crystal	symmetry	case	measured	functional	remark	result
Au1 P1 S2	-	isolated sheet	-	N12-SX	doubtful	ionisation energy 5.4 eV
Ca1 La1 Pt4	F-43m	neutral point defect V_Pt, 24-atom cell	-	r2SCAN meta-GGA	-	N(E) within ~0.4 eV of EF 0.561 states/eV per atom
Hf6ZnSn2	-	(10-10) film, about 13 Å thick (on the ordered crystal's own axes), with Sb for the outermost Sn	-	HSEsol	-	N(E) within ~0.2 eV of EF 0.627 states/eV per atom
Au3 Cu1 Pd2 Sn6(110) surface	C2/m	8.2 Å film	-	HSE06 hybrid DFT	doubtful: it includes the strain energy of another functional's geometry	surface energy σ 0.8 J m⁻²
Al3 Ir2 Mn1(110) surface	P4/mmm	8.3 Å film	-	mBEEF	-	N(E) within ~0.2 eV of EF 0.465 states/eV per atom; spin polarisation of the electronic states near the Fermi level -16.49 %; largest single-site spin moment (m_max) 4.072 μ_B
Hf1 Mo2 Si4 Zr3	Amm2	-	-	PET-MAD-S 1.6 (machine-learned potential)	-	volume 17 Å^3/atom
Al2 Ge2 O7	C2/c	-	-	r2SCAN meta-GGA	-	mean separation ⟨d⟩ between aluminum and its 5 closest neighbors 1.842 Å
Cu1 Sr1	C2/m	-	-	DFT (PBEsol)	-	volume 30 Å^3/atom
chalcopyrite MgSnSb2	-	-	-	DFT (PBEsol)	-	lowest q = 0 optical phonon frequency ν_opt (minus sign if imaginary) 36.33 cm⁻¹
Cl2 K1	C2/m	-	-	HSE06 hybrid DFT	-	calculated minimum vertical band gap 4.368 eV
In1 Mg1 Rh1 Zr1	F-43m	-	-	HSE06 hybrid DFT	-	calculated widest DOS gap near the Fermi level EF 0.727 eV; calculated E_LUMO − E_HOMO 0.727 eV
Hf1 Mn1 O4(010) surface	P2/c	10.3 Å film	-	DFT (PBEsol)	not the ground state	ionisation energy 6.8 eV
Co1 Fe2 Ge1	F-43m	point defect Mo_Ge, 25% Mo	-	PBEsol+DMFT	-	long-time d-shell moment in the paramagnet (maximum over sites) 2.538 μ_B; highest instantaneous on-site magnetic moment of the d electrons 2.729 μ_B
ordered Sr0.5Ca0.5Bi3	P4/mmm	point defect Ba_Sr, 1 in 4	-	PET-OMAD-S (machine-learned potential)	-	ΔE_sub -0.1 eV
Ga4 Ir1 La2 Pt3	P-4m2	neutral point defect H_i, 30-atom cell	-	BEEF-vdW	-	N(E) within ~0.4 eV of EF 0.568 states/eV per atom
Cd1 Pb1 Se4 Zn2	I-4	-	-	DFT (PBEsol)	-	calculated widest DOS gap near the Fermi level EF 0.822 eV; calculated E_LUMO − E_HOMO 0.822 eV
Al2 Ba3 Ge2	Immm	-	-	r2SCAN meta-GGA	-	volume 32 Å^3/atom
Co1 Cu1 Pd1 Sn1(11-20) surface	P3m1	7.8 Å film	-	DFT (PBEsol)	-	N(E) within ~0.2 eV of EF 0.692 states/eV per atom; spin polarisation of the electronic states near the Fermi level -34.07 %; largest single-site spin moment (m_max) 1.593 μ_B
pyrite-type RuS2	Pa-3	As substituting for S, 1 in 16	-	r2SCAN meta-GGA	-	ΔE_sub 1.3 eV
Al2 La1 Sc1(110) surface	P4/mmm	12.5 Å film	-	BLYP	doubtful: it includes the strain energy of another functional's geometry	surface energy σ 0.7 J m⁻²
TaSe2	R-3m	-	TaSe2 (P63/mmc): volume 21.75 Å³/atom (diffraction)	r2SCAN+D3(BJ)	-	volume 22 Å^3/atom
Ag3I2ClBr6	C2/m	-	-	DFT (PBEsol)	doubtful: the gap is so narrow that the bands may be inverted	mh* (harmonic average over directions) 0.982 m_e
I4 Pb1 Tl2	C2/m	-	-	DFT (PBEsol)	-	lowest q = 0 optical phonon frequency ν_opt (minus sign if imaginary) 23.28 cm⁻¹
Se8 Sn3 Zr1	P2/m	isolated sheet, 1 layer	-	HSE06+D3	-	calculated minimum vertical band gap 0.977 eV
Ca1 Cu1 La1 Pd1	Amm2	-	-	r2SCAN meta-GGA	-	N(E) within ~0.4 eV of EF 0.648 states/eV per atom
O4 Sr2 Ta1	I4/mmm	neutral point defect V_O (next to 2 Ta), 35-atom cell	-	DFT (PBEsol)	-	avg. 1NN radial relaxation around the defect (+ outward, − inward) -0.541 Å; maximum displacement of a host atom from its unrelaxed position 0.541 Å
TiRh4Al5	P4/mmm	(110) surface, 6.3 Å film	-	r2SCAN+SOC	doubtful: it includes the strain energy of another functional's geometry	surface energy σ 2.0 J m⁻²
HfVTa2Ge2	I4mm	-	-	DFT (PBEsol)	-	N(E) within ~0.4 eV of EF 0.625 states/eV per atom; Voigt–Reuss–Hill shear modulus 38.21 GPa; isotropic Young's modulus in the Voigt–Reuss–Hill (VRH) scheme 106.6 GPa; single-crystal elastic constant C11 198.0 GPa; single-crystal elastic constant C12 193.9 GPa; single-crystal elastic constant C13 101.6 GPa
C5 Ta3 W2	Immm	-	-	r2SCAN+SOC	-	N(E) within ~0.2 eV of EF 0.360 states/eV per atom
Cu3AlS4	I-42m	neutral Cu vacancy (site 2 of 2), 40-atom cell	-	r2SCAN+D3(BJ)-ATM	-	N(E) within ~0.4 eV of EF 0.641 states/eV per atom
Au3 Ba4	C2/m	-	-	PBEsol+D3(BJ)	-	N(E) within ~0.4 eV of EF 0.701 states/eV per atom
Ni1 Rh1 Y4(001) surface	C2/c	7.6 Å film	-	DFT (PBEsol)	-	surface energy σ 1.2 J m⁻²